## SnSiO4 (Pmn21)
PBEsol results
lowest zone-center optical phonon frequency (negative if imaginary): 124.9 cm^-1
ε$_{∞}$ (isotropic average): 4.074
orientationally averaged refractive index in the long-wavelength limit: 2.018

## cubic SrMoO3 (Pm-3m)
PBEsol results
lowest zone-center optical phonon frequency (negative if imaginary): 108.4 cm^-1

## LiScCoH$_{5}$ (P4/nmm), +3% biaxial (001) strain at constant perpendicular cell length
PBE results
lowest zone-center optical phonon frequency (negative if imaginary): 66.49 cm^-1

## SiGe (Pmma), +2.4% biaxial (100) strain at constant perpendicular cell length
GFN1-xTB (tight binding) results
lowest zone-center optical phonon frequency (negative if imaginary): 90.82 cm^-1

## Pb2TiSnO6 (P4mm)
MACE-MPA-0 (machine-learned potential) results
lowest zone-center optical phonon frequency (negative if imaginary): -92.99 cm^-1

## ZrSe2, sheet
GFN1-xTB (tight binding) results
lowest zone-center optical phonon frequency (negative if imaginary): 113.2 cm^-1

## NaVO2S (P4/mmm)
PET-OMat-S (machine-learned potential) results
lowest zone-center optical phonon frequency (negative if imaginary): -396.0 cm^-1

## ZnGeN$_{2}$ (R3m)
PW91 results
lowest zone-center optical phonon frequency (negative if imaginary): 114.0 cm^-1

## LiNbO3-type LiTaO$_{3}$, ε$_{biax}$ = +0.75% in the (0001) plane
PET-MAD-S 1.6+D3(BJ) (machine-learned potential) results
lowest zone-center optical phonon frequency (negative if imaginary): 143.1 cm^-1

## LiPd$_{4}$HgAl$_{2}$ (R$\bar{3}$m)
PET-OMat-S (machine-learned potential) results
lowest zone-center optical phonon frequency (negative if imaginary): 82.40 cm^-1

## BaSrHfSnO6 (Pmmm)
SevenNet-0 (machine-learned potential) results
lowest zone-center optical phonon frequency (negative if imaginary): -54.61 cm^-1

## Cr$_{5}$P$_{4}$I$_{4}$ (P3m1)
SevenNet-l3i5 (machine-learned potential) results
lowest zone-center optical phonon frequency (negative if imaginary): 73.62 cm^-1

## GeSSe (P3m1)
PET-MAD-S 1.6+D3(BJ) (machine-learned potential) results
lowest zone-center optical phonon frequency (negative if imaginary): 137.2 cm^-1

## Al2NAs (Pmn21)
PBE results
lowest zone-center optical phonon frequency (negative if imaginary): 91.82 cm^-1

## L10 AuCu, ε$_{biax}$ = -1% in the (001) plane
EAM (force field) results
remark: doubtful: it relaxed to a cell whose proportions differ from the given one's by over 8%
lowest zone-center optical phonon frequency (negative if imaginary): 132.6 cm^-1

## Si$_{2}$GeSn (P3m1)
PBE results
lowest zone-center optical phonon frequency (negative if imaginary): 57.62 cm^-1

## rhombohedral GeSe
PBE results
lowest zone-center optical phonon frequency (negative if imaginary): 97.37 cm^-1

## Pd$_{2}$Pb$_{3}$ (P$\bar{3}$m1)
PBEsol results
lowest zone-center optical phonon frequency (negative if imaginary): 55.09 cm^-1

## LaB6 (Pm-3m)
PBE results
lowest zone-center optical phonon frequency (negative if imaginary): 180.9 cm^-1

## AuAgCd$_{6}$ (R$\bar{3}$m)
PET-OMAD-S (machine-learned potential) results
lowest zone-center optical phonon frequency (negative if imaginary): 33.05 cm^-1

## Mg$_{2}$CdZnO$_{4}$ (P4mm)
r2SCAN results
lowest zone-center optical phonon frequency (negative if imaginary): 96.40 cm^-1

## HfTa$_{3}$C$_{4}$ (Pm$\bar{3}$m), external pressure of 7.5 GPa
PET-OMAD-S (machine-learned potential) results
lowest zone-center optical phonon frequency (negative if imaginary): 123.9 cm^-1

## BC2N (Pmm2), +1.5% uniaxial strain along [010]
PBE results
lowest zone-center optical phonon frequency (negative if imaginary): 645.1 cm^-1
ε$_{∞}$ (isotropic average): 5.861

## TeO2 (P43212)
PBE results
lowest zone-center optical phonon frequency (negative if imaginary): 57.70 cm^-1
ε$_{∞}$ (isotropic average): 5.603
orientationally averaged refractive index in the long-wavelength limit: 2.367
birefringence (n$_{e}$ − n$_{o}$): 0.151
measured: electronic permittivity 5.38 (alpha, tetragonal paratellurite, single crystal, along c, 300 K, FT-IR reflectance), refractive index 2.26 (at 633 nm), size of the birefringence 0.16 (paratellurite, single crystal, at 589 nm)